DFT results

| Compound | Space group | Method | Valency of the f-element ion within the Hubbard-I approximation | Hubbard-I excitation energy for fⁿ → fⁿ⁺¹ + valence-band hole [eV] |
|---|---|---|---|---|
| orthorhombic PrMgGa3 | Cmcm, no. 63 | the Hubbard-I limit (on PBEsol, with multiplets scaled to measurement) | 3 | 2.6 |
| Nd2Rh3Al9 | Cmcm | the Hubbard-I limit (on PBEsol, with multiplets scaled to measurement) | 3 | 2.7 |